Al2In4NP5 [Pm] | PBEsol (remark: without LO-TO splitting) | highest zone-center phonon frequency 493 cm-1
Na3LiBr4 [Pm-3m] | LDA | mean electronic relative permittivity 3.172 | long-wavelength refractive index (mean over directions) 1.781 | birefringence (extraordinary less ordinary index) 0.000
YTeH [P-6m2], -2.4% uniaxial strain along [0001] | DD-RSH-CAM | calculated smallest direct gap 2.094 eV
Be4Mg2S3Se3 [P3m1] | LDA (remark: doubtful) | mean electron effective mass 0.25 m_e
3R-WSe2 [R3m] | r2SCAN+D3(BJ)-ATM | volume 20.9 Å³/atom; vs observed: WSe2 (P63/mmc): volume = 20.26 Å³/atom (diffraction)
magnesium zinc telluride MgZn4Te5 [I-4m2] | MS-PBEl | mean electron effective mass 0.11 m_e
NiTe (nickel(II) telluride) [R-3m] | HSE06+D3(BJ) | density of states within about 0.2 eV of the Fermi level 0.471 states/eV per atom | mean Fermi velocity 7.237 10⁵ m/s
Mg-Sc-Cd compound MgSc2Cd [P4/mmm], on the lattice of MgSc2In | LAK | density of states within about 0.2 eV of the Fermi level 0.820 states/eV per atom | mean Fermi velocity 3.949 10⁵ m/s
In4N3As [P3m1] | r2SCAN | volume 18.2 Å³/atom
Ta-Zr-Mn compound TaZr2Mn [Immm] | HISS | calculated band gap 0.00 eV
Ti-Ru-Ni-Al compound TiRuNiAl [P4mm] | LDA (remark: doubtful: it includes the strain energy of another functional's geometry) | formation energy -0.66 eV/atom
WAlB4 [P6/mmm] | MACE-MPA-0 (machine-learned potential) | volume 8.8 Å³/atom
cesium sodium mercury phosphide Cs2Na2HgP2 [R-3m] | r2SCAN | lowest optical phonon at the zone centre (negative if imaginary) 36.76 cm⁻¹
chalcopyrite copper indium sulfide | AM05 | calculated smallest direct gap 0.211 eV; vs observed: band gap = 1.55 eV (chalcopyrite, single crystal, optical absorption)
Rb2CrCl4 (rubidium tetrachlorochromate(II)) [I4/mmm] | r2SCAN | volume 28.8 Å³/atom; vs observed: volume = 29.78 Å³/atom (diffraction)
vanadium tungsten nitride VW3N4 [Amm2] | PET-OMAD-S (machine-learned potential) | lowest optical phonon at the zone centre (negative if imaginary) 127.1 cm⁻¹
cesium potassium gold phosphide CsKAuP [P21/m], at 2 GPa | r2SCAN+D4 | volume 29.0 Å³/atom
cesium lanthanum indium iodide CsLaIn2I6 [R3], +1.6% biaxial strain in the (0001) plane | PBEsol (remark: without LO-TO splitting) | highest zone-center phonon frequency 128 cm-1
Ba2Ag2S2Se [C2/m], -1.5% biaxial strain in the (001) plane | PBEsol | volume 26.7 Å³/atom
yttrium indium sulfide Y3InS6 [R3] | HSE06 | calculated band gap 2.89 eV
Mg6HgSe3Te4 [R3m] | r2SCAN | volume 30.8 Å³/atom
AlAsS4 [I-4] | r2SCAN+D4 | static dielectric constant 7.6
B3PAsSb [Cm] | HLE17 | hole mass (harmonic mean over directions) 0.275 m_e
Li-Zr-Pt-In compound LiZrPtIn [F-43m], -1% biaxial strain in the (001) plane | vdW-DF3-opt2 | calculated smallest direct gap 1.491 eV